compound & space group & system & functional & result & expt. \\
\hline
Al$_{3}$Ru$_{7}$ & C2/m & - & DFT (PBEsol) & average volume per atom 13.4 A^3/atom & - \\
HgLi$_{2}$SiSSe$_{3}$ & Cm & Cm atomic arrangement with 50% mixed pairs & HSE06 hybrid DFT & average volume per atom 23.5 A^3/atom & - \\
MoHf$_{2}$Cd & P4/mmm & - & PET-MAD-S 1.6 (machine-learned potential) & G$_{H}$ 54.56 GPa; Young's modulus (Voigt–Reuss–Hill average) 141.6 GPa; elastic stiffness constant C$_{11}$ 185.5 GPa; elastic stiffness constant C$_{12}$ 88.68 GPa; elastic stiffness constant C$_{13}$ 85.19 GPa; elastic stiffness constant C$_{33}$ 164.2 GPa & - \\
Pb$_{7}$Lu$_{3}$ & Cmmm & - & r2SCAN+SOC & computed VBM–CBM gap 0.00 eV & - \\
Pb$_{2}$IrCa & Cmcm & (001) plane strained biaxially by +1% & HSE06 hybrid DFT & computed VBM–CBM gap 0.00 eV & - \\
SrAuBi & P63/mmc & - & PET-OMAD-S (machine-learned potential) & average volume per atom 28.9 A^3/atom & volume = 28.80 Å³/atom (diffraction) \\
Cs3NaS2 & P-4m2 & - & DFT (PBEsol) & lowest optical phonon frequency at Γ (imaginary shown as negative) -42.83 1/cm; orientationally averaged electronic relative permittivity ε$_{r}$,∞ 3.739; mean long-wavelength refractive index 1.934 & - \\
AlB2-type ZrB2 & P6/mmm & -1% uniaxial strain along [1-100] & r2SCAN meta-GGA & lattice parameter a 3.144 Å; c lattice constant 3.562 Å; density 6.116 g/cm³; average nearest-neighbor distance 2.052 Å; shortest bond length from B to its first coordination sphere 1.808 Å; maximum first-shell bond length around boron 1.825 Å & unstrained ZrB2 (P6/mmm): a = 3.169, c = 3.53 Å, density = 6.17 g/cm³ (298 K) \\